- monoclinic Eu$_{2}$CN$_{2}$Cl$_{2}$ [#12]: DFT-r2SCAN atomic volume 20.5 Å3/atom; vs measured: volume = 20.79 Å³/atom (diffraction)
- ordered Ti₂Mo₀.₅W₀.₅P₂ [P4/m]: DFT-HSE06 atomic volume 13.9 Å3/atom
- rhombohedral Hf$_{2}$S$_{3}$ [#148]: SevenNet-0 (machine-learned potential) atomic volume 20.4 Å3/atom
- orthorhombic Co$_{2}$HfGe$_{2}$ [#69]: DFT-r2SCAN atomic volume 14.2 Å3/atom
- rhombohedral MgCu$_{2}$Zn$_{4}$ [#166]: r2SCAN+rVV10 atomic volume 13.6 Å3/atom
- tetragonal SrCu$_{2}$As$_{2}$ [#129]: DFT-r2SCAN atomic volume 18.6 Å3/atom
- cubic Pb$_{3}$CdS$_{4}$ [#221]: DFT-PBEsol atomic volume 24.3 Å3/atom
- monoclinic Ca$_{2}$MgHg$_{3}$O$_{6}$ [#12]: MACE-MPA-0+D3(BJ) (machine-learned potential) atomic volume 16.0 Å3/atom
- orthorhombic ScZr$_{5}$Rh$_{6}$ [#65]: DFT-r2SCAN atomic volume 17.5 Å3/atom
- monoclinic SrCaAuZn$_{3}$ [#8]: DFT-r2SCAN atomic volume 22.2 Å3/atom
- Ta5WC6 [C2/m]: DFT-PBEsol atomic volume 10.8 Å3/atom
- B1 lithium fluoride: PET-MAD-S 1.6 (machine-learned potential) atomic volume 8.0 Å3/atom; vs measured: volume = 8.17 Å³/atom (diffraction)
- orthorhombic VMo$_{3}$Ru$_{12}$ [#44]: PET-OMAD-S (machine-learned potential) atomic volume 13.6 Å3/atom
- YbAu2Si2 [I4/mmm]: DFT-PBEsol atomic volume 18.1 Å3/atom
- CdIn4As4Se [R3m]: DFT-PBEsol atomic volume 28.2 Å3/atom
- tetragonal Ti$_{4}$CoCu$_{3}$ [#107]: DFT-r2SCAN atomic volume 13.8 Å3/atom
- triclinic Cd$_{4}$ZnHgTe$_{6}$ [#1]: Stillinger-Weber (force field) atomic volume 32.9 Å3/atom
- Hf2TeS3 [P-3m1]: r2SCAN+D3(BJ) atomic volume 25.0 Å3/atom
- tetragonal CdHg$_{4}$Se$_{2}$Te$_{3}$ [#119]: MACE-MPA-0 (machine-learned potential) atomic volume 34.6 Å3/atom
- monoclinic Cu$_{2}$HfS$_{2}$Se [#12]: DFT-r2SCAN atomic volume 19.8 Å3/atom
- monoclinic NbIr$_{5}$ [#10]: DFT-PBEsol atomic volume 14.5 Å3/atom
- cubic MgCd$_{3}$S$_{4}$ [#215]: DFT-HSE06 atomic volume 24.8 Å3/atom
- orthorhombic LaCeIr$_{2}$Ga$_{6}$ [#38]: DFT-r2SCAN atomic volume 19.4 Å3/atom
- trigonal ScInN$_{2}$ [#156]: MS2 atomic volume 15.0 Å3/atom
- monoclinic Zn$_{4}$SeTe$_{2}$S [#8]: BEEF-vdW atomic volume 26.1 Å3/atom
- Cs3RbLi4Si2O8 [P1]: DFT-PBEsol atomic volume 15.2 Å3/atom
- wurtzstannite Cu$_{2}$HgGeS$_{4}$: DFT-r2SCAN atomic volume 19.9 Å3/atom; vs measured: Cu2HgGeS4 (I-42m): volume = 19.84 Å³/atom (diffraction)
- hexagonal ZrSe [#194]: r2SCAN+SOC atomic volume 20.0 Å3/atom
- rhombohedral Bi$_{2}$AsTe [#166]: PET-OMat-S (machine-learned potential) atomic volume 30.4 Å3/atom
- RuPt [R-3m]: DFT-PBEsol atomic volume 14.2 Å3/atom
- Ti4CoAg [P4/mmm]: DFT-PBEsol atomic volume 15.2 Å3/atom
- rhombohedral Ta$_{6}$Nb [#148]: DFT-PBEsol atomic volume 17.7 Å3/atom